Simulation summary

Compound & Symmetry & Case & Theory & Result & measured \\
\hline
Be2GeSiSb4 & I-4 & - & DFT-HSE06 & calculated minimum direct energy gap 1.127 eV & - \\
NbTaY₂O₈ & Pnc2 & P = 12 GPa & DFT-PBEsol & V/N 12 Å^3/atom & - \\
Li2GeI4 & I4/mmm & - & r²SCAN+rVV10 & me* 0.13 m₀ & - \\
C7H7BrN2S & P-1 & at 1 GPa & optPBE-vdW & V/N 11 Å^3/atom & C7H7BrN2S (P-1) at ambient pressure: volume 11.90 Å³/atom (100 K, diffraction) \\
LiRbH₂Br₂Cl₂ & C2 & - & DFT-PBEsol & V/N 25 Å^3/atom & - \\
TiMo2Al2 & P4/mbm & - & DFT-r2SCAN & unit cell dimension a 6.753 angstrom; unit-cell parameter c 3.391 angstrom; crystallographic density Dx 6.309 g/cm³; mean nearest-neighbor separation 2.527 angstrom & - \\
Al₄NiCoIr₂ & P4mm & - & DFT-PBEsol & V/N 12 Å^3/atom & - \\
RuCrTa₂ & Fm3̄m & - & DFT-r2SCAN & unit cell dimension a 6.240 angstrom; crystallographic density Dx 14.07 g/cm³; mean nearest-neighbor separation 2.702 angstrom & - \\